Calculations on CdAg2GeTe3Se (Cm, monoclinic) with r2SCAN yield an electron-phonon coupling λ with 0.05 holes per atom in r2SCAN of 0.239, a logarithmic mean energy of the phonons that couple with 0.05 holes per atom in r2SCAN of 6.0 meV, a superconducting temperature by anisotropic theory with 0.05 holes per atom in r2SCAN of 0.0 K and a superconducting temperature with 0.05 holes per atom in r2SCAN of 0.0 K.
With r2SCAN, from the optical spectrum, we obtain for Ca5Si7 (P-62m, hexagonal) a plasma energy of the free electrons of 2.56 eV.
Calculations on Cu3O2(BO3) (P21/c) with r2SCAN+U yield a magnetic moment of 0.00 μB per atom.
With r2SCAN, for the best-conducting or the mean polarisation, we obtain for Zr3TlN (Pm-3m) (remark: above a zero of ε1 at 0.26 eV that is too damped to count) an energy of the lowest plasmon for the best-conducting or the mean polarisation of 16.55 eV.
With HSE06, we obtain for Sc2Se2S (C2/m, monoclinic) a calculated band gap of 1.52 eV.
Calculations on LaHf3N4 (R-3m) with r2SCAN yield a magnetic moment of 0.00 μB per atom.
With r2SCAN, we obtain for Mg7In5 (C2/m) a spread of the superconducting gap over the Fermi surface in r2SCAN, with any correction for spin-orbit coupling of 29 %, a London penetration depth without defects in r2SCAN, with any correction for spin-orbit coupling of 39 nm, a coherence length without defects in r2SCAN, with any correction for spin-orbit coupling of 845 nm, a product of λ and the phonons' mean square energy in r2SCAN, with any correction for spin-orbit coupling of 101 meV² and a logarithmic mean energy of the phonons that couple of 8.6 meV.
Calculations on L12 FeNi3 (Pm-3m) (j: 0.3, double counting: fixed, bands: r2scan, kelvin: 600) with r2SCAN+DMFT at 600 K with J = 0.3 eV and a fixed double counting (remark: with mostly assumed scattering) yield a paramagnet's electronic thermal conductivity at 600 K by DMFT of 44.0 W/(m K).
Calculations on NiFe2 (Cmcm, orthorhombic) with r2SCAN yield a bulk modulus of 185 GPa. Experiment gives NiFe2 (alloy, Fm-3m) a bulk modulus of 101.6 GPa (298 K, adiabatic).
Calculations on InTeS (P21/c) with r2SCAN+rVV10 yield a shear modulus of 16 GPa and a Young's modulus of 41 GPa.
With r2SCANh, of the electrons alone, at long wavelengths, we obtain for TiBi2O5 (Cmc21, orthorhombic) a birefringence of 0.017 and a refractive index of 2.194.
Calculations on zinc-blende GeSi with Boltzmann equation in r2SCAN yield a share of the lattice thermal conductivity that is tunnelling between modes at 300 K by the Boltzmann equation in r2SCAN of 0.00 %, a ratio of the best direction's lattice thermal conductivity to the worst's at 300 K by the Boltzmann equation in r2SCAN of 1.00, a lattice thermal conductivity in its worst direction at 300 K by the Boltzmann equation in r2SCAN of 135.14 W/(m K), a mean width of the phonons, as a share of their frequency, at 300 K by the Boltzmann equation in r2SCAN of 0.20 % and a mean lattice thermal conductivity in r2SCAN at 300 K of 135.1 W/(m K).